First-principles data

CsRb2Na3Sb2 in R-3m, No. 166 / r²SCAN / enthalpy of formation: -0.51 eV per atom
TaNbWMn in Imm2, No. 44 / LDA / calculated VBM–CBM gap: 0.00 eV
Si2Ge3C in Imm2, No. 44, 10 GPa / r²SCAN / maximum first-shell bond length around carbon: 2.062 angstrom / volume strain εV: -7.825 %
MgCoNi2C in P4/mmm / AM05 / enthalpy of formation: -0.15 eV per atom
MnOsAl in P4/nmm, No. 129 / GGA-PBEsol / volume per atom: 12.4 A^3/atom
Cd4Hg2S3TeSe2 in Cm, No. 8 / PET-OMAD-S (machine-learned potential) / volume per atom: 27.5 A^3/atom
HgSc2Se2Te2 in C2, on the lattice of HgGa2Se2Te2 / evGW0@r²SCAN / calculated direct gap Eg,dir: 2.622 eV
Cu3Sn in Pm-3m, No. 221 / LDA / volume per atom: 13.4 A^3/atom [experimental value: Cu3Sn (Cmcm): volume = 14.29 Å³/atom (293 K, diffraction)]
ordered Mg0.75Zn0.25O in R-3m, No. 166 / HSE06+BSE / binding energy E_bind of the lowest momentum-direct exciton: 0.694 eV / 589 nm refractive index with excitonic contributions included: 1.831
MoCoP in P-62m, No. 189 / MACE-MPA-0 (machine-learned potential) / bulk modulus B: 294 GPa
YCoIn5 in P4/mmm, No. 123 / vdW-DF-C09 / density of states within about 0.2 eV of the Fermi energy: 0.358 states/eV per atom
In2Sc2AlN5 in R3m, No. 160 / r²SCAN (remark: without LO-TO splitting) / ω_max(Γ): 684 1/cm
HfZrZnIn in P4mm, No. 99 / HSE03 / calculated VBM–CBM gap: 0.00 eV
Ga4Se3S in P63mc, -1.2% biaxial strain in the (0001) plane / HSE06+D3(BJ) / softest optical mode frequency at q = 0 (negative if unstable): 14.88 1/cm
ZnN6 in C2, No. 5 / PET-OMat-S (machine-learned potential) (remark: without LO-TO splitting) / ω_max(Γ): 2314 1/cm
L1₂-ordered Pd3Ag / r²SCAN / softest optical mode frequency at q = 0 (negative if unstable): 137.6 1/cm / total EPC strength λ: 0.270 / electron mean free path at 300 K: 19.96 nm
MgSc4C2S in P-6m2 / PET-OMat-S (machine-learned potential) / volume per atom: 17.6 A^3/atom
MgTlCl3 in Pm-3m, No. 221 / r²SCAN / calculated direct gap Eg,dir: 4.821 eV
AgCu2PS4 in Pmn21, No. 31, +1.6% [010] uniaxial strain / r²SCAN / softest optical mode frequency at q = 0 (negative if unstable): 40.33 1/cm / average ε∞: 7.831 / direction-averaged n(0): 2.798
AgSbF6 (silver hexafluoroantimonate) in R-3, No. 148, 3 GPa / GGA-PBEsol / calculated VBM–CBM gap: 1.42 eV
AlBN2 in P-4m2, at 7.5 GPa / DD-RSH-CAM / calculated direct gap Eg,dir: 5.286 eV
SrAg2PtGe in I4mm, No. 107 / LDA / density of states within about 0.2 eV of the Fermi energy: 0.436 states/eV per atom
zinc-blende copper(I) bromide, 2 GPa / AM05 / volume per atom: 21.2 A^3/atom [experimental value: CuBr (F-43m) at ambient pressure: volume = 23.09 Å³/atom (diffraction)]
Rh3P3I5Cl in P31m, No. 157 / M08-HX / calculated VBM–CBM gap: 3.00 eV
rutile-type ruthenium dioxide / SCAN+rVV10 / enthalpy of formation: -1.29 eV per atom [experimental value: formation enthalpy = -313.5 kJ/mol (298.15 K, solid-electrolyte emf with measured heat capacities)]
anti-CdI2-type dititanium oxide / r²SCAN / volume per atom: 12.2 A^3/atom
TlZnRhI6 in P312, No. 149 / r²SCAN / calculated VBM–CBM gap: 1.34 eV
Ti2Fe in Cmcm, No. 63 / HSE06 / enthalpy of formation: 0.05 eV per atom
AlSiO3 in P-31m / HSE06+BSE / binding energy E_bind of the lowest momentum-direct exciton: 1.538 eV / lowest bright exciton energy: 5.662 eV / 589 nm refractive index with excitonic contributions included: 1.770
Bi4As2S3 in P-3m1, No. 164 / LDA / electron band mass: 0.08 m0
MoAl7 in P2/m / WC / density of states within about 0.2 eV of the Fermi energy: 0.508 states/eV per atom
HfIn2Sn in I-4m2, No. 119 / r²SCAN+SOC / density of states within about 0.2 eV of the Fermi energy: 0.346 states/eV per atom / mean magnitude of the group velocity on the Fermi surface: 5.692 10⁵ m/s